Simulation summary

Q: What does PET-OMAD-S (machine-learned potential) give for ordered Si$_{0.5}$Sn$_{0.5}$ (space group Pnnm, #58)?
A: The elastic Debye temperature is 279.4 K.

Task: estimate the r2SCAN meta-GGA result for BaZn2InSn (space group I-4m2) (on the lattice of BaAu2InSn).
Answer: density of states within about 0.2 eV of the Fermi level 0.364 states/eV per atom, Drude plasma energy (mean over directions) 4.862 eV, Drude plasma energy (in the basal plane) 5.525 eV, Drude plasma energy (along c) 3.139 eV, resistivity times mean free path, ρλ (mean over directions) 17.54 10⁻¹⁶ Ω m² and resistivity times mean free path, ρλ (in the basal plane) 14.24 10⁻¹⁶ Ω m²

Task: estimate the SG4 result for KRbCu$_{2}$ZrTe$_{4}$ (space group P2, #3).
Answer: mean electron effective mass 0.52 m_e

Q: What does DFT (PBEsol) give for ordered Zr$_{0.25}$Ti$_{0.75}$C (space group Pm$\bar{3}$m, #221)?
A: The density of states within about 0.2 eV of the Fermi level is 0.147 states/eV per atom.

Task: estimate the HISS+SOC result for Cs$_{2}$KH$_{6}$N$_{3}$ (space group Cm, #8).
Answer: highest zone-centre vibration of the computed cell 3589 cm⁻¹

Task: estimate the HSE06 hybrid DFT result for LiTaPtHg (space group F$\bar{4}$3m, #216) (on the lattice of LiTaPtZn).
Answer: calculated band gap 1.5 eV

Task: estimate the DFT (PBEsol) result for PbGe$_{7}$ (space group Pmm2, #25).
Answer: bulk modulus 59 GPa

Task: estimate the optB88-vdW result for RbPtO$_{6}$Cl (space group P312, #149) (+1% uniaxial strain along [0001]).
Answer: volume 15 Å³/atom

Task: estimate the r2SCAN meta-GGA result for Sr$_{2}$Mn$_{2}$OSe$_{2}$F$_{2}$ (space group I4/mmm, #139).
Answer: largest spin moment on one atom 4.133 μB

Q: What does DFT (PBEsol) give for ordered Ti$_{2}$Se$_{0.5}$S$_{0.5}$ (space group P$\bar{6}$m2, #187)?
A: The lowest optical phonon at the zone centre (negative if imaginary) is 108.0 cm⁻¹.

Q: What does r2SCAN+D3(BJ) give for GaAlInB$_{2}$N$_{5}$ (space group Cm, #8) (-1.6% biaxial strain in the (001) plane)?
A: The mean electronic relative permittivity is 5.465 and the long-wavelength refractive index (mean over directions) is 2.338.

Task: estimate the r2SCAN meta-GGA result for AuSn (space group P$\bar{6}$m2, #187) (on the lattice of AuAl) (remark: doubtful).
Answer: mean Fermi velocity 9.859 10⁵ m/s

Q: What does r2SCAN+rVV10 give for Pt2Te2ClF3 (space group P1) (remark: doubtful)?
A: The hole mass (harmonic mean over directions) is 1.843 m_e.

Task: estimate the MACE-MPA-0 (machine-learned potential) result for V$_{6}$CoSe$_{2}$ (space group P$\bar{6}$2m, #189).
Answer: elastic constant C44 72.26 GPa, Poisson's ratio (Hill average) 0.343, longitudinal speed of sound in a polycrystal 5.550 km/s, transverse speed of sound in a polycrystal 2.711 km/s and elastic Debye temperature 383.7 K

In the lab, Ti3N4 (phase not stated) shows an optical gap of 0.93 eV.
Q: What does vdW-DF-cx give for Ti$_{3}$N$_{4}$ (space group R$\bar{3}$m, #166)?
A: The calculated band gap is 0.0 eV.

Q: What does DFT (PBEsol) give for HgZnSSe (space group R3m) (-1.5% biaxial strain in the (0001) plane, other dimensions held)?
A: The lowest optical phonon at the zone centre (negative if imaginary) is 18.78 cm⁻¹.

Q: What does DFT (PBEsol) give for SnCN$_{2}$ (space group P6$_{3}$/mmc, #194)?
A: The lowest optical phonon at the zone centre (negative if imaginary) is -30.97 cm⁻¹.

Q: What does DFT (PBEsol) give for B$_{2}$PSb (space group R3m, #160) (+2% uniaxial strain along [11-20]) (remark: doubtful: differences from other cells or methods may come from unequal k-meshes, smearings or other settings)?
A: The lowest optical phonon at the zone centre (negative if imaginary) is 81.77 cm⁻¹.

Q: What does rSCAN give for CaMgSeS (space group Amm2, #38) (-3.6% uniaxial strain along [010], other dimensions held)?
A: The energy relative to the unstrained cell is 8.916 meV/atom and the uniaxial stress, positive in tension is -3.362 GPa.

Task: estimate the DFT-LDA result for In$_{2}$GaNSb$_{2}$ (space group P3m1, #156) (+3% biaxial strain in the (11-20) plane).
Answer: calculated band gap 0.0 eV

Q: What does DFT-LDA give for TiW$_{6}$ (space group R$\bar{3}$m, #166)?
A: The density of states within about 0.2 eV of the Fermi level is 0.410 states/eV per atom.

Task: estimate the DFT (PBEsol) result for HfV5Sn2 (space group P-4m2).
Answer: lowest optical phonon at the zone centre (negative if imaginary) 81.88 cm⁻¹

Task: estimate the r2SCAN+rVV10 result for ordered Cd$_{0.2}$Zn$_{0.8}$S$_{0.2}$Se$_{0.8}$ (space group R3m, #160).
Answer: volume 23 Å³/atom

Q: What does DFT (PBEsol) give for CaZrPt2 (space group P4/mmm)?
A: The calculated band gap is 0.0 eV.

Q: What does r2SCAN meta-GGA give for Hf$_{5}$Pd$_{3}$ (space group P4/mmm, #123) (on the lattice of Hf5Ni3) (remark: without LO-TO splitting)?
A: The highest zone-center phonon frequency is 189 cm-1.

Q: What does vdW-DF-C09 give for 2H-barium nickelate (biaxial ε∥ = -0.75%, (10-10) plane)?
A: The energy relative to the unstrained cell is 1.155 meV/atom and the mean in-plane stress, positive in tension is -1.819 GPa.

Experiment gives unstrained YSi2 (P6/mmm) a volume of 17.71 Å³/atom (diffraction).
Task: estimate the r2SCAN meta-GGA result for ThSi2-type YSi2 (space group I41/amd) (+3% uniaxial strain along [100]).
Answer: volume 19 Å³/atom

Q: What does rev-vdW-DF2 give for BAl$_{2}$P$_{3}$ (space group Immm, #71)?
A: The volume is 14 Å³/atom.

Q: What does PBEsol+D3 give for Ga$_{2}$AlBAs$_{4}$ (space group I$\bar{4}$2m, #121)?
A: The calculated band gap is 1.1 eV.

Q: What does vdW-DF3-opt2 give for PbGe$_{2}$Si$_{5}$ (space group Cm, #8)?
A: The volume is 23 Å³/atom.

Task: estimate the r2SCAN meta-GGA result for ordered LiMg$_{0.25}$Zn$_{0.75}$As (space group P$\bar{4}$3m, #215).
Answer: hole mass (harmonic mean over directions) 0.204 m_e and energy of mixing from LiMgAs and LiZnAs in the F-43m structure 12.43 meV/atom

Task: estimate the optPBE-vdW result for Cs$_{3}$AuBr$_{2}$ (space group Immm, #71).
Answer: volume 49 Å³/atom